Simulation summary

Q: What does HSE03 give for orthorhombic HfNbC (Pmn2<sub>1</sub>)?
A: The volume per atom is 15 Å^3/atom.

Q: What does PBEsol+D3(BJ) give for Cu3N (Pm-3m) (remark: without LO-TO splitting)?
A: The highest Γ-point phonon frequency is 729 1/cm.
Experimentally, Cu3N (cubic anti-ReO3, Pm-3m) has a highest zone-centre phonon of 629.1 cm⁻¹ (film, FTIR reflectivity and transmissivity).

Task: estimate the hybrid DFT (HSE06) result for monoclinic NaO<sub>2</sub>F<sub>2</sub> (C2/m).
Answer: N(E) within ~0.2 eV of E<sub>F</sub> 0.300 states/eV per atom

Task: estimate the hybrid DFT (HSE06) result for Ba2CdWO6 (I4/m).
Answer: calculated band gap 4.7 eV